Computed values

Q: What does MEAM (force field) give for PdNi3 (space group C2/m) (+2.4% uniaxial strain along [001])?
A: The volume is 12.1 Å³ per atom.

Q: What does PBE+U give for K3V3O8 (space group No. 164)?
A: The volume is 15.5 Å³ per atom.

Q: What does vdW-DF-C09 give for beta-gallium monosulfide ((0001) in-plane biaxial strain of +2%)?
A: The volume is 22.2 Å³ per atom.
As measured, unstrained GaS (P63/mmc) has a volume of 21.57 Å³/atom (diffraction).

Q: What does DFT (LDA) give for CuGaI4 (space group No. 10) (at 1.5 GPa)?
A: The volume is 27.1 Å³ per atom.
As measured, CuGaI4 (I-4) at ambient pressure has a volume of 35.91 Å³/atom (diffraction).

Q: What does DFT-PBEsol give for Ta2Nb4AsP5 (space group Imm2)?
A: The volume is 15.8 Å³ per atom.

Task: estimate the DFT-PBEsol result for Y2CdSe4 (space group No. 156) (P3m1 configuration, 75% heteroatomic pairs).
Answer: volume 32.4 Å³ per atom

Task: estimate the revPBE result for SrAg2Sn2 (space group No. 139).
Answer: volume 27.4 Å³ per atom
When it is measured, the volume is 25.58 Å³/atom (diffraction).

Task: estimate the MACE-MPA-0 (machine-learned potential) result for zeta phase FeZn13.
Answer: volume 14.5 Å³ per atom
Experiment gives it a volume of 14.66 Å³/atom (293 K, diffraction).

Task: estimate the DFT (LDA) result for NbSSe (space group No. 187).
Answer: volume 19.7 Å³ per atom

Task: estimate the PBE+D3(BJ) result for MoW3S2Se6 (space group No. 6).
Answer: volume 19.1 Å³ per atom

Q: What does DFT-PBEsol give for BaAl2ZrO6 (space group No. 123)?
A: The volume is 10.4 Å³ per atom.

Task: estimate the vdW-DF2 result for SnCdO2 (space group No. 99).
Answer: volume 20.0 Å³ per atom